Simulation summary

r2SCAN predicts that L12 TiCo3 (space group Pm-3m) has a calculated bandgap of 0.00 eV.
r2SCAN+U and HSE06 gives Li6CoO4 (space group P4_2/nmc) a static relative permittivity of 8.5.
r2SCAN+rVV10 and r2SCAN gives AgIn3P2Te2 (space group P-4m2) (remark: signs depend on the cell's orientation) a piezoelectric coefficient d15 of 1.3 pC/N and a piezoelectric coefficient d31 of 1.4 pC/N.
HSE06+SOC gives Cd3Te2Se (space group Cc) a carrier concentration n = p in the undoped material at 900 K of 8.2e+15 cm^-3.
r2SCAN+SOC predicts that Ag3Cu3P2S8 (space group P1) has a carrier concentration n = p in the undoped material at 900 K of 7.7e+15 cm^-3.
HSE06+SOC gives electrons in the conduction band of 3R-silver indium oxide a 300 K Seebeck coefficient when doped to 1e+18 carriers per cubic centimeter of -352 uV/K, a 300 K Seebeck coefficient when doped to 1e+19 carriers per cubic centimeter of -167 uV/K and a 300 K Seebeck coefficient when doped to 1e+20 carriers per cubic centimeter of -47 uV/K.
r2SCAN+SOC predicts that electrons in Cu2ZnSnSe3S (space group P1) (remark: The undoped crystal's own electrons and holes change the coefficient by 10 μV/K or more up to 10¹⁸ per cm³ at 600 K and up to 10¹⁹ at 900 K, and the second set's often at heavier doping and lower temperature too. Those values hang on the gap, and on giving electrons and holes the same relaxation time. r2SCAN usually makes a gap too narrow. HSE06 gives these bands a gap of 0.86 eV) has a 300 K Seebeck coefficient when doped to 1e+18 carriers per cubic centimeter of -156 uV/K, a 300 K Seebeck coefficient when doped to 1e+19 carriers per cubic centimeter of -58 uV/K and a 300 K Seebeck coefficient when doped to 1e+20 carriers per cubic centimeter of -60 uV/K.
Measurements on Ca3SnO (Pm-3m) find a volume of 22.59 Å³/atom (diffraction). r2SCAN gives antiperovskite Ca3SnO (space group Pm-3m) a mean atomic volume of 22.4 Å3/atom.
r2SCAN gives Y2TeO6 (space group P212121) (at 600 K) a force from third-order IFCs as % of that from second-order IFCs at classical thermal displacements of 19, a four-phonon percentage of the total scattering rate of heat-carrying phonons of 6 and a coherences' conductivity κ_C as a percentage of total lattice thermal conductivity of 23.
r2SCAN+rVV10 predicts that Sr2VS4 (space group P2_1/m) (remark: without LO-TO splitting) has a highest phonon wavenumber at q = 0 (without LO–TO splitting) of 468 cm^-1.
r2SCAN+SOC predicts that hole-type charge carriers in RbScO2 (space group R-3m) has a 600 K Seebeck coefficient when doped to 1e+18 carriers per cubic centimeter of 844 uV/K, a 600 K Seebeck coefficient when doped to 1e+19 carriers per cubic centimeter of 646 uV/K, a 600 K Seebeck coefficient when doped to 1e+20 carriers per cubic centimeter of 448 uV/K and a 600 K Seebeck coefficient when doped to 1e+21 carriers per cubic centimeter of 251 uV/K.
r2SCAN+SOC gives LiBaSb (space group P6_3/mmc) (remark: The undoped crystal's own electrons and holes change the coefficient by 10 μV/K or more up to 10¹⁸ per cm³ at 900 K, and the second set's often at heavier doping and lower temperature too. Those values hang on the gap, and on giving electrons and holes the same relaxation time. r2SCAN usually makes a gap too narrow. HSE06 gives these bands a gap of 1.04 eV) an undoped electrical conductivity over relaxation time at 600 K of 0.0012 ×10¹⁸ per Ω m s and an undoped electrical conductivity over relaxation time at 900 K of 0.039 ×10¹⁸ per Ω m s.
r2SCAN predicts that MgCd7O8 (space group P3m1) has a specific isochoric heat capacity c_v at T = 298 K of 0.356 J/g·K.
r2SCAN+SOC gives electrons in Rb3PdF5 (space group P4/mbm) (remark: The electrons are so heavy that they may hop rather than move in bands, which the calculation assumes) a 900 K Seebeck coefficient when doped to 1e+18 carriers per cubic centimeter of -803 uV/K, a 900 K Seebeck coefficient when doped to 1e+19 carriers per cubic centimeter of -605 uV/K, a 900 K Seebeck coefficient when doped to 1e+20 carriers per cubic centimeter of -406 uV/K and a 900 K Seebeck coefficient when doped to 1e+21 carriers per cubic centimeter of -200 uV/K.
r2SCAN+SOC gives electrons in the conduction band of wurtzite-stannite CZGS (remark: The undoped crystal's own electrons and holes change the coefficient by 10 μV/K or more up to 10¹⁸ per cm³ at 900 K, and the second set's often at heavier doping and lower temperature too. Those values hang on the gap, and on giving electrons and holes the same relaxation time. r2SCAN usually makes a gap too narrow. HSE06 gives these bands a gap of 1.77 eV) a peak τ-scaled power factor σS²/τ at 300 K under the constraint abs(S) ≥ 100 μV K⁻¹ of 1.7 ×10¹⁰ W/(m K² s) and a peak τ-scaled power factor σS²/τ at 600 K under the constraint abs(S) ≥ 100 μV K⁻¹ of 20 ×10¹⁰ W/(m K² s).
r2SCAN+SOC gives platinum monosulfide (space group P4_2/mmc) (remark: The undoped crystal's own electrons and holes change the coefficient by 10 μV/K or more up to 10¹⁸ per cm³ at 600 K and up to 10¹⁹ at 900 K, and the second set's often at heavier doping and lower temperature too. Those values, of which some even have their sign reversed, hang on the gap, and on giving electrons and holes the same relaxation time. r2SCAN usually makes a gap too narrow. HSE06 gives these bands a gap of 1.48 eV) a S (undoped, τ ∝ 1/DOS, 600 K) of 47 uV/K and a S (undoped, τ ∝ 1/DOS, 900 K) of -130 uV/K.
r2SCAN gives Cu2Cr3GeS8 (space group R-3m) a mean atomic volume of 17.3 Å3/atom.
r2SCAN gives TmCuB5O10 (space group Ibam) a one-dimensional rms displacement of Tm atoms at 0 K of 0.030 Å, a one-dimensional rms displacement of Cu atoms at 0 K of 0.041 Å, a one-dimensional rms displacement of B atoms at 0 K of 0.051 Å and a one-dimensional rms displacement of O atoms at 0 K of 0.056 Å.
r2SCAN+rVV10 gives Ba2OTe (space group P4/nmm) a one-dimensional rms displacement of Ba atoms at 0 K of 0.041 Å, a one-dimensional rms displacement of O atoms at 0 K of 0.065 Å and a one-dimensional rms displacement of Te atoms at 0 K of 0.043 Å.
r2SCAN+U predicts that RbMnF4 (space group P2_1/c) (T/K = 300) has a force from third-order IFCs as % of that from second-order IFCs at classical thermal displacements of 21, a four-phonon percentage of the total scattering rate of heat-carrying phonons of 24 and a coherences' conductivity κ_C as a percentage of total lattice thermal conductivity of 36.
r2SCAN+SOC predicts that electrons in the conduction band of GeSi2O6 (space group C2/c) has a 900 K Seebeck coefficient when doped to 1e+18 carriers per cubic centimeter of -561 uV/K, a 900 K Seebeck coefficient when doped to 1e+19 carriers per cubic centimeter of -364 uV/K and a 900 K Seebeck coefficient when doped to 1e+20 carriers per cubic centimeter of -178 uV/K.
r2SCAN predicts that RbLa2NbO6 (space group C2/m) (T/K = 600) has a phonon thermal conductivity of 2.0 W/m·K, an isotopically pure lattice thermal conductivity of 2.0 W/m·K, a κ_lat (grain size 100 nm) of 1.7 W/m·K, a lattice thermal diffusivity of 0.82 mm²/s, a C_V of 2.42 MJ/(m³ K) and an anharmonic linewidth/frequency (heat-capacity-weighted, %) of 5.5.
HSE06+SOC gives electrons in La4O4Se3 (space group Amm2) a peak τ-scaled power factor σS²/τ at 300 K under the constraint abs(S) ≥ 100 μV K⁻¹ of 13 ×10¹⁰ W/(m K² s).
r2SCAN gives ScAlTe3 (space group Ama2) a powder SHG coefficient of 15.2 pm/V, a d_max for E(2ω) ∥ E(ω) of 30.2 pm/V and a Miller δ of 0.050 pm/V.